DFT results

Compound  Symmetry  Case  experiment  Theory  Remark  Result
ReTaBaKO$_{6}$  F-43m  -  -  HSE06  -  formation energy -2.44 eV/atom
Ba2CuInS4  Pna21  -  -  r²SCAN  -  magnetic moment 0.00 μB/atom
CuTiSr  P4/nmm  -  -  r²SCAN  -  formation energy -0.07 eV/atom
Sn$_{5}$Mn$_{8}$Ti$_{7}$  I-4m2  -  -  r²SCAN  -  density 6.82 g/cm³; energy above competing phases -2 meV/atom; cohesive energy 4.00 eV/atom; states at Fermi level 0.40 per eV per atom
Zn$_{3}$CuTi$_{2}$  P6$_{3}$/mmc  -  -  r²SCAN  -  calculated band gap 0.00 eV
RbCsO  R-3m  -  -  GW (G₀W₀@HSE06)  -  calculated band gap 2.55 eV
NiMgGe$_{3}$As$_{4}$  C2/m  -  -  r2SCAN+rVV10  -  calculated band gap 0.00 eV
Fe$_{9}$F$_{31}$  P-3m1  -  -  r2SCAN+U  -  volume 13.2 Å³/atom
Ge$_{2}$VO$_{6}$  C2/c  -  -  r2SCAN+U  -  volume 12.6 Å³/atom
GaCr$_{4}$GeC$_{2}$  P-6m2  -  -  r²SCAN  -  formation energy -0.07 eV/atom
MnAlO$_{4}$H  Pm  -  -  r²SCAN  -  bulk modulus 198 GPa
Y3Fe4B4H2  I4/mmm  -  -  r²SCAN  -  volume 11.9 Å³/atom
TiIn$_{6}$Cu$_{7}$O$_{14}$  R-3  -  -  r²SCAN  -  formation energy -1.43 eV/atom
CsPtGe  Cmce  -  -  HSE06  -  calculated band gap 0.00 eV
ThAu2P2  C2/m  -  -  r²SCAN  -  volume 20.7 Å³/atom
BaCl2F8  I-4  -  -  r²SCAN  -  calculated band gap 3.97 eV
Ga$_{4}$PdCr$_{6}$  P4/mmm  -  -  r²SCAN  the magnetic order is undecided  largest atomic moment 2.68 μB; magnetisation 0.03 T; size of the spin polarisation at Fermi level 4 %
Si$_{3}$BP$_{5}$  P1  -  -  r2SCAN+rVV10  -  density 2.45 g/cm³; energy above competing phases 117 meV/atom; cohesive energy 4.40 eV/atom
Fe$_{6}$Mn$_{2}$Ta  Cmc2$_{1}$  -  -  r²SCAN  -  density 8.87 g/cm³; cohesive energy 4.72 eV/atom; states at Fermi level 0.57 per eV per atom
LiFe2O3  Pnna  -  -  r2SCAN+U  -  magnetic moment 0.00 μB/atom
CdGeAs2  P-4m2  -  CdGeAs2 (I-42d): formation enthalpy = -64.8 kJ/mol  r²SCAN  -  formation energy -0.08 eV/atom
Co$_{3}$V$_{5}$Y  P3m1  -  -  r²SCAN  -  density 6.48 g/cm³; energy above competing phases 196 meV/atom; cohesive energy 4.58 eV/atom; states at Fermi level 0.71 per eV per atom
Ti2RuO7  P63/mmc  -  -  r2SCAN+rVV10  -  largest atomic moment 0.65 μB; magnetisation 0.00 T; lead of parallel spins over the best other order -53 meV per magnetic atom
MnO  R-3m  -  MnO (Fm-3m): volume = 10.99 Å³/atom (diffraction)  r2SCAN+U  -  volume 11.0 Å³/atom
defect chalcopyrite Ga$_{2}$ZnS$_{4}$  -  -  -  HSE06  -  calculated least direct gap 3.55 eV
Ta2VMnFe2Sb3  P3m1  -  -  r²SCAN  the magnetic order is undecided  magnetic moment 0.11 μB/atom
HfSn3O5  P21/c  -  -  r2SCAN+rVV10  -  formation energy -2.20 eV/atom
GaV4S8  F-43m  -  -  PBEsol  -  shear modulus 52 GPa; Young's modulus 130 GPa
B20 CoSi  P213  -  -  PBEsol  -  volume 10.5 Å³/atom
FeLiGe  P2$_{1}$/m  -  -  r²SCAN  -  bulk modulus 64 GPa
pyrochlore Cd$_{2}$Sb$_{2}$O$_{7}$  -  (110) face, against: water  -  HSE06, as a correction to r2SCAN  -  ionisation energy by HSE06 7.73 eV; electron affinity by HSE06 5.51 eV
BaV3O8  P21/m  (10-1) surface  -  r²SCAN  -  surface energy 0.46 J/m2